DFT results

- Pd9Re2Zr (P4/mmm): PBEsol+SOC (remark: doubtful) N(E) within ~0.4 eV of E_F 0.930 states/eV per atom, maximum spin magnetic moment on a single atom 0.924 μB, largest orbital moment magnitude on any atom 0.042 μB
- VCo3 (P63/mmc), -1.5% biaxial strain in the (0001) plane: HISS (remark: doubtful: the average over energy may be far from the value at the Fermi level itself, and can even change the other way) N(E) within ~0.4 eV of E_F 0.279 states/eV per atom
- WPo3Se8 (R-3m): rev-vdW-DF2 (remark: doubtful: the average over energy may be far from the value at the Fermi level itself, and can even change the other way) N(E) within ~0.4 eV of E_F 0.391 states/eV per atom
- B2Fe5Si (I4/mcm), uniaxial strain ∥ [100]: +2.4%, transverse dimensions constant: DFT-PBEsol N(E) within ~0.4 eV of E_F 0.916 states/eV per atom, spin polarization around the Fermi energy -41.36 %, maximum spin magnetic moment on a single atom 1.961 μB, strain energy E_s 5.751 meV atom⁻¹, stress along the uniaxial loading direction (positive for tension) 7.946 GPa
- Br2Ca3Fe2O5 (I4/mmm): DFT-PBEsol (remark: doubtful: two programs disagree under PBEsol) N(E) within ~0.4 eV of E_F 0.418 states/eV per atom
- Hf3S4Se4W (R3m): DFT-r2SCAN N(E) within ~0.4 eV of E_F 0.377 states/eV per atom
- Al3Cu12Ti (Fmm2), -1% uniaxial strain parallel to [100]: DFT-PBEsol N(E) within ~0.4 eV of E_F 0.311 states/eV per atom, strain energy E_s 0.967 meV atom⁻¹, stress along the uniaxial loading direction (positive for tension) -2.404 GPa
- Hf7O30W6 (P3): DFT-r2SCAN N(E) within ~0.4 eV of E_F 0.182 states/eV per atom
- O12TaTi5 (C2/m): DFT-r2SCAN N(E) within ~0.4 eV of E_F 0.478 states/eV per atom
- Co8Fe2Nb (C2/m), applied [010]–[100] shear of +5.4%: DFT-PBEsol N(E) within ~0.4 eV of E_F 1.191 states/eV per atom, spin polarization around the Fermi energy -29.44 %, maximum spin magnetic moment on a single atom 2.419 μB, strain energy E_s 14.83 meV atom⁻¹, tangential stress 8.016 GPa
- BrCl3CoCu (P1): DFT-PBEsol N(E) within ~0.4 eV of E_F 0.679 states/eV per atom, maximum spin magnetic moment on a single atom 2.465 μB
- Cd4S3Se3Sn2 (Cm): DFT-PBEsol N(E) within ~0.4 eV of E_F 0.145 states/eV per atom, Voigt–Reuss–Hill shear modulus 29.13 GPa, Young's modulus (Voigt–Reuss–Hill average) 76.39 GPa, VRH Poisson's ratio 0.311, isotropic aggregate V_P 4.091 km/s, polycrystalline transverse sound velocity 2.142 km/s
- Co3Fe2Mn3 (Pmm2): SOGGA (remark: doubtful) N(E) within ~0.4 eV of E_F 1.206 states/eV per atom, maximum spin magnetic moment on a single atom 1.742 μB
- Cu2ScZn (Pm-3m): LDA (VWN) N(E) within ~0.4 eV of E_F 0.587 states/eV per atom
- CuNiO2 (C2/m): vdW-DF-cx N(E) within ~0.4 eV of E_F 0.541 states/eV per atom, maximum spin magnetic moment on a single atom 0.663 μB
- Nb10Pb7 (P-31m), -0.8% biaxial strain parallel to (0001): r²SCAN+SOC N(E) within ~0.4 eV of E_F 0.604 states/eV per atom, strain energy E_s 1.525 meV atom⁻¹, avg. in-plane stress (+ = tension) -1.453 GPa
- In2Sn2Te5 (P-3m1), P-3m1 ordering, 0% unlike pairs: r²SCAN+rVV10 N(E) within ~0.4 eV of E_F 0.354 states/eV per atom, E − E(P-3m1 order, 29% unlike pairs) -3.937 meV atom⁻¹
- Li3NaO4Pt (P1), Cm ordering, 54% unlike pairs: DFT-PBEsol N(E) within ~0.4 eV of E_F 0.677 states/eV per atom, E − E(Cm order, 58% unlike pairs) 51.57 meV atom⁻¹
- AsHf6MnP (P-6), spin-polarized, FM: DFT-HSE06 N(E) within ~0.4 eV of E_F 0.416 states/eV per atom, spin polarization around the Fermi energy -2.65 %
- Ag5AuSn6 (P-3m1): DFT-PBEsol N(E) within ~0.4 eV of E_F 0.351 states/eV per atom
- Mg2Ge (Pnma): AM05 N(E) within ~0.4 eV of E_F 0.223 states/eV per atom
- Ba3CaO9Sn2 (P-3m1), -3% biaxial strain parallel to (10-10): vdW-DF2 N(E) within ~0.4 eV of E_F 0.876 states/eV per atom, strain energy E_s 16.60 meV atom⁻¹, avg. in-plane stress (+ = tension) -5.370 GPa
- FeHf2Ni9 (P4/mmm): DFT-r2SCAN N(E) within ~0.4 eV of E_F 0.348 states/eV per atom, spin polarization around the Fermi energy -48.58 %, maximum spin magnetic moment on a single atom 3.352 μB
- L10 FePt (P4/mmm): DFT-PBEsol (remark: not the ground state) N(E) within ~0.4 eV of E_F 1.184 states/eV per atom, maximum spin magnetic moment on a single atom 2.817 μB, magnetocrystalline anisotropy per atom (positive favours an easy axis over an easy plane) -1.565 meV atom⁻¹, magnetocrystalline anisotropy energy per unit volume (positive values favor an easy axis) -18.83 MJ/m³, M_orb for the most magnetic atomic species 0.072 μB [experiment: ordered moment = 2.8 μB (for Fe, by neutron diffraction, on a bulk sample); FePt (L1_0, P4/mmm): magnetic anisotropy constant = 6.6 MJ/m³ (uniaxial Ku)]
- CoHfSi (Pnma): WC N(E) within ~0.4 eV of E_F 0.676 states/eV per atom
- Cu3Ge2O6Zn (P4mm): rev-vdW-DF2 N(E) within ~0.4 eV of E_F 0.347 states/eV per atom, spin polarization around the Fermi energy -3.69 %
- NbSSe7Sn3 (P3m1): HSE06+D3(BJ) N(E) within ~0.4 eV of E_F 0.150 states/eV per atom
- BaSrRu2Rh4In8 (P2/m): DFT-PBEsol N(E) within ~0.4 eV of E_F 0.598 states/eV per atom, Voigt–Reuss–Hill shear modulus 43.29 GPa, Young's modulus (Voigt–Reuss–Hill average) 109.2 GPa, VRH Poisson's ratio 0.261, isotropic aggregate V_P 3.966 km/s, polycrystalline transverse sound velocity 2.255 km/s
- Ge6Ni6V (P6/mmm), keeping the HfNi6Ge6 lattice: DFT-PBEsol N(E) within ~0.4 eV of E_F 0.595 states/eV per atom, spin polarization around the Fermi energy -7.49 %, Voigt–Reuss–Hill shear modulus 69.82 GPa, Young's modulus (Voigt–Reuss–Hill average) 180.8 GPa, C11 217.4 GPa, C12 98.94 GPa
- CuF6Sb (R-3): DFT-r2SCAN N(E) within ~0.4 eV of E_F 0.256 states/eV per atom, spin polarization around the Fermi energy -58.01 %, maximum spin magnetic moment on a single atom 0.173 μB
- MoS6Se2Sn3 (C2/m), at p = 2 GPa: DFT-r2SCAN N(E) within ~0.4 eV of E_F 0.459 states/eV per atom
- CrN6TiZr4 (C2/m): WC N(E) within ~0.4 eV of E_F 0.385 states/eV per atom, spin polarization around the Fermi energy 1.58 %, maximum spin magnetic moment on a single atom 1.488 μB